DFT results

Formula  Space group  Case  measured  Functional  Remark  Result
ordered PbS<sub>0.5</sub>Se<sub>0.5</sub>  P3m1  neutral antisite sulfur on the selenium sublattice (SSe), 36-atom cell  undoped PbS0.5Se0.5 (alloy, Fm-3m): band gap 0.33 eV (300 K)  AM05  -  calculated largest gap near E<sub>F</sub> 1.141 eV; calculated occupied-unoccupied gap 1.141 eV
wurtzite MgO  P6<sub>3</sub>mc  -  MgO (phase not stated): band gap 7.8 eV (bulk value, approximate)  DFT-PBEsol  -  calculated energy band gap 3.37 eV
rock salt TlBr(110) slab  -  4.6 Å film  bulk TlBr (CsCl structure, Pm-3m): smallest direct gap 3.02 eV (4.2 K, X6+ to X6-)  HSE06@PBE  -  calculated minimum direct band gap 4.264 eV
IrCo<sub>3</sub>(110) slab  Cmc2<sub>1</sub>  4.4 Å film  -  DFT-PBE  -  total magnetic moment per atom 1.70 μ_B/atom
Al3InN4  Pm-3m  -  -  LDA (VWN)  -  calculated largest gap near E<sub>F</sub> 1.863 eV; calculated occupied-unoccupied gap 1.863 eV
CdAs<sub>2</sub>O<sub>6</sub>(11-20) slab  P-31m  9.8 Å film  -  DFT-PBE  -  EA 6.14 eV
Bi<sub>2</sub>OS<sub>2</sub>  P4/nmm  freestanding sheet, 1 layer  bulk Bi2OS2 (tetragonal layered, CeOBiS2 type, P4/nmm): band gap 0.99 eV (powder, diffuse reflectance)  HSE06@PBE  -  calculated minimum direct band gap 1.284 eV
ordered Ga<sub>0.75</sub>Al<sub>0.25</sub>As(11-20) slab  P3m1  10.0 Å film  Ga0.75Al0.25As (alloy, F-43m): band gap 1.81 eV (film, 300 K, direct, reflectivity)  DFT-PBEsol  -  calculated minimum direct band gap 1.384 eV
Ti4VCN4  R3m  -  -  DFT-PBEsol  doubtful: it includes the strain energy of another functional's geometry  heat of formation -1.82 eV/atom
Mg<sub>2</sub>GeSnN<sub>4</sub>  Pc  -  -  DFT (LDA)  -  harmonic average of the effective mass of holes over crystal directions 0.489 m_0
SrLa<sub>2</sub>S<sub>2</sub>Se<sub>2</sub>  Cc  phosphorus replacing sulfur (PS) (site 1 of 2), 25% P  -  DFT-PBEsol  doubtful: the moment doesn't fit the electron count, so bands are partly filled on this k-mesh  total magnetization of the cell 0.500 μ_B; max. atomic spin moment m<sub>s</sub> 0.106 μ_B
CsIO<sub>3</sub>  R3m  neutral iodine self-interstitial (I<sub>i</sub>), 35-atom cell, from the pure elements  -  MACE-MPA-0 (machine-learned potential)  -  formation enthalpy 2.39 eV